K$_{2}$Ge$_{2}$O$_{3}$ (I2$_{1}$3, #199) by HSE06 → calculated E$_{g}$ (direct) 2.51 eV
Ca2TeI2 (R-3m) by r2SCAN+rVV10 → ρ$_{calc}$ 4.15 g/cm³, energy above the lowest-energy combination of other phases 1 meV/atom, energy of cohesion 3.85 eV atom⁻¹
Th3Ga2 (P4/mbm), (100) surface by PBE → vacuum work function 3.43 eV
Mg2V2O7 (C2/m) by r2SCAN+rVV10 → mean atomic volume 11.9 Å³/atom; vs lab value: Mg2V2O7 (P-1): volume = 12.13 Å³/atom (diffraction)